Simulation summary

evGW0 from r²SCAN predicts that K2MgCl4 (I4/mmm) has a minimum vertical QP gap in eigenvalue-only self-consistent GW with fixed W (evGW0) of 8.86 eV.
r2SCAN meta-GGA predicts that trigonal B₂PN (P3m1) has a magnetization M of 0.0 μ_B/atom.
r2SCAN meta-GGA gives the (001) facet of orthorhombic PrNiH₃ (Cmcm) an electron work function of 3.1 eV.
r2SCAN meta-GGA predicts that Si: silicon with 1 C, 1 O and 1 H added, in charge state −1, structure 300c53 has an E − E_initial of -0.81 eV.
r²SCAN+rVV10 predicts that the (001) facet of monoclinic Hf₂Bi (C2/m) has an electron work function of 3.8 eV.
Experiment gives CaGe2O5 (P1) a volume of 11.28 Å³/atom (diffraction). r2SCAN meta-GGA predicts that orthorhombic CaGe₂O₅ (Pbam) has a volume of 11 Å³ per atom.
r2SCAN meta-GGA predicts that the (001) facet of ThCr2Si2-type LaNi₂As₂ (no spin) has a surface energy γ of 1.1 J/m2.
r2SCAN meta-GGA gives rock-salt InSe (Fm-3m) a volume of 25 Å³ per atom.
r²SCAN+rVV10 gives trigonal Li₂MgS₂ (P3̄m1) a volume of 16 Å³ per atom.
r²SCAN (on a learned potential's structures, which DFT didn't relax again where its forces were small, with any size correction from that potential's own relaxations) predicts that cubic Sr₄P₆N₁₂Se (I4̄3m) (ion: Cu, by: interstitial, directions: 1) has a Cu interstitial migration energy E_m of 2.60 eV.
DFT (PBE) predicts that the (111) facet of cubic SrAc₃ (Pm3̄m) has an electron work function of 2.9 eV.
r2SCAN meta-GGA predicts that the (051) facet of orthorhombic HoPdGe (Imm2) has a surface energy γ of 1.4 J/m2.
r²SCAN, against HSE06's band edges gives the point defect N_O in orthorhombic Al₄SiO₄ (Cmc2₁) a donor level below the CBM of 3.80 eV, a dopant acceptor ionisation energy (E_a − E_v) of 1.57 eV and a min(E_T − E_V, E_C − E_T) for the deepest defect level of 1.57 eV.
RPBE gives the (101̄4) facet of rhombohedral LaHfN₂ (R3̄m) a RPBE-calculated carbon adsorption energy ΔE_C* of 2.86 eV.
r²SCAN+rVV10 predicts that hexagonal yttrium orthoaluminate has a calculated lowest direct bandgap of 4.68 eV.
When CuAlTe2 (I-42d) is measured, the band gap is 2.06 eV (chalcopyrite, 300 K). HSE06 hybrid DFT gives tetragonal CuAlTe₂ (copper aluminum ditelluride) (I4̄2d) a calculated VBM–CBM gap of 2.3 eV.